DFT results

Gd2Hf2O7 [C2/m]
functional: r2SCAN
remark: without LO-TO splitting
top zone-centre optical mode: 839 cm-1
measured: Gd2Hf2O7 (Fd-3m): highest zone-centre phonon = 767 cm⁻¹ (powder, Raman)

Ga4Sb3As [P-43m], holes
functional: HSE06 + spin-orbit coupling
thermopower S with 1e+18 carriers/cm³ at 900 K: -11 μV/K
thermopower S with 1e+19 carriers/cm³ at 900 K: 228 μV/K
thermopower S with 1e+20 carriers/cm³ at 900 K: 180 μV/K

pyrite platinum diphosphide
functional: r2SCAN
average linear thermal expansion coefficient at 1000 K: 6.2 ppm/K
average linear thermal expansion coefficient at 1300 K: 6.3 ppm/K

Heusler ScPd2Al [#225]
functional: r2SCAN
Tc with μ* = 0.10: 1.3 K
Tc with μ* = 0.16: 0.43 K

CeHf7O16 [#2]
functional: r2SCAN
Fröhlich coupling constant α for electrons: 16.5
average LO phonon energy: 77 meV

C4H6CoO6 [#14]
functional: r2SCAN+U+rVV10
vibrational Helmholtz energy A_vib at 50 K: 186 meV per atom
vibrational Helmholtz energy A_vib at 100 K: 185 meV per atom
vibrational Helmholtz energy A_vib at 200 K: 179 meV per atom
vibrational Helmholtz energy A_vib at 298 K: 169 meV per atom
vibrational Helmholtz energy A_vib at 600 K: 117 meV per atom
vibrational Helmholtz energy A_vib at 1000 K: 8 meV per atom

CuZnF4 [#15], at 300 K
functional: r2SCAN
lattice contribution to the thermal conductivity parallel to a: 3.5 W/m·K
b-direction phonon thermal conductivity kph: 1.7 W/m·K
LTC along the c-axis: 3.2 W/m·K

SrCaP2 [#189]
functional: r2SCAN and r2SCAN+rVV10
remark: signs depend on the cell's orientation
r11: -0.19 pm/V